Simulation summary

With TM, we obtain for MoTiSe3Te (P3m1) (remark: doubtful: it includes the strain energy of another functional's geometry) a formation enthalpy of -0.8 eV atom⁻¹.
Calculations on Si4GeC3 (P-43m) with PET-MAD-S 1.6 (machine-learned potential) yield a lowest optical-branch frequency at the BZ center (negative for an imaginary mode) of 230.8 1/cm.
With SevenNet-0 (machine-learned potential), we obtain for B2S3 (Cmc21) (under uniaxial strain of -0.5% in the [100] direction) an E_strain of 0.135 meV/atom and a uniaxial normal stress (compression negative) of -0.532 GPa.
Calculations on InZnZr2 (Cmmm) with PET-OMAD-S (machine-learned potential) yield a compression modulus of 103 GPa.
Calculations on Ag3Pt (P4/mmm) with TPSS yield a N(E) within ~0.2 eV of EF of 0.373 states/eV per atom and a mean Fermi speed of 8.509 10⁵ m/s.
With GGA-PBEsol, we obtain for MgBe5S2Te4 (P3m1) (+1.5% uniaxial strain along [0001]) a lowest optical-branch frequency at the BZ center (negative for an imaginary mode) of 29.70 1/cm.
With r²SCAN, we obtain for Rh2FeTa3 (P4/mmm) (at the lattice parameters of Hf3FeRh2) a N(E) within ~0.2 eV of EF of 1.024 states/eV per atom, a spin polarization P close to the Fermi level of 16.04 % and a maximum atom-resolved spin moment of 2.175 μB.
Calculations on Zn2Hg2CdTe5 (Imm2) with mBEEF (remark: doubtful: it includes the strain energy of another functional's geometry) yield a formation enthalpy of -0.4 eV atom⁻¹.
Calculations on Co2Si2Ge (P-3m1) with HSE12 yield a N(E) within ~0.2 eV of EF of 0.219 states/eV per atom.
Calculations on Ti2W5Ta (I4/mmm) with SCAN+rVV10 yield a N(E) within ~0.2 eV of EF of 1.010 states/eV per atom.
With HISS, we obtain for CuAgF6 (R-3) ((11-20)-plane biaxial strain: +2.4%) an atomic volume of 13 A^3/atom.
Experimentally, PtTe2 (layered 1T, P-3m1) has a band gap of 0.5 eV (monolayer, scanning tunneling spectroscopy). Calculations on PtTe2 (Fd-3m) with r2SCAN0 yield a computed energy gap of 1.0 eV.